Formula & Symmetry & System & observed & Theory & Remark & Result \\
\hline
Hg7O3Cl2 & Pbcm & +1% biaxial strain in the (001) plane & unstrained Hg7O3Cl2 (Pbcm): volume 22.02 Å³/atom (diffraction) & PBEsol & - & volume 22.2 Å³ per atom \\
NiNbO₃ & R3̄c & - & - & r2SCAN & - & refractive index at 589 nm 2.112; refractive index at 193 nm 1.841 \\
sulfur (S) & P2₁/c & - & S (native sulfur, Fddd): band gap 2.6 eV (approximate) & mBEEF & - & calculated band gap 2.95 eV \\
ordered In₀.₈Ga₀.₂P₀.₈As₀.₂ & I4̄m2 & - & - & sX-LDA & - & calculated smallest direct gap 0.860 eV \\
Ga₃Al₂N₃Sb₂ & Cm & - & - & SevenNet-l3i5 (machine-learned potential) & - & volume 17.8 Å³ per atom \\
UCu₂Si₂ & P4/nmm & +3% equibiaxial strain in (100) & unstrained UCu2Si2 (I4/mmm): ordered moment 2 μB (for U, neutron powder diffraction) & PBEsol+SOC & - & density of states within about 0.2 eV of the Fermi level 1.484 states/eV per atom; largest spin moment on one atom 1.705 μB; largest orbital moment on one atom, in size 2.417 μB \\
Lu₂ZnNi₂ & Immm & - & - & PBEsol & - & elastic Debye temperature 264.9 K \\
titanium orthosilicate (TiSiO₄) & Cmmm & - & - & HSE06 & - & calculated smallest direct gap 2.695 eV \\
Au5Ge & R32 & - & - & MACE-MPA-0 (machine-learned potential) & - & bulk modulus 117 GPa \\
Al₂GaPAs₂ & Imm2 & strained +4.5% in shear between [100] and [001] & - & HSE06+D3(BJ) & - & calculated smallest direct gap 2.376 eV \\
C₁₂H₁₄Cl₄N₄O₂Pt & P1̄ & under 3 GPa & - & rVV10 & doubtful & hole mass (harmonic mean over directions) 3.981 m_e \\
Ag2CdSnSe3Te & Cm & - & - & HSE06 & - & calculated band gap 0.60 eV \\
CO2 & Pa-3 & at 1 GPa & CO2 (Pa-3) at ambient pressure: a = 5.62 Å; CO2 (dry ice, Pa-3) at ambient pressure: density 1.563 g/cm³ & HSE06+D3 & - & lattice constant a 5.486 Å; density 1.770 g/cm³; mean distance to the nearest neighbour 1.161 Å; shortest distance from O to its first shell of neighbours 1.161 Å; longest distance from O to its first shell of neighbours 1.161 Å; change in volume -9.962 % \\
orthorhombic CaZrO3 & Pnma & +0.8% biaxial strain in the (010) plane & - & SevenNet-l3i5+D3(BJ) (machine-learned potential) & - & energy relative to the unstrained cell 1.723 meV/atom; mean in-plane stress, positive in tension 2.634 GPa \\
arsenic(III) oxide (As₂O₃) & R3m & uniaxial [11̄00] strain of -1% & - & LDA & doubtful: it relaxed to a cell whose proportions differ from the given one's by over 8% & hole mass (harmonic mean over directions) 0.658 m_e; energy relative to the unstrained cell 0.655 meV/atom; uniaxial stress, positive in tension -1.281 GPa \\
Ti₆IrCu & I4/mmm & - & - & rVV10 & doubtful: it includes the strain energy of another functional's geometry & formation energy -0.29 eV per atom \\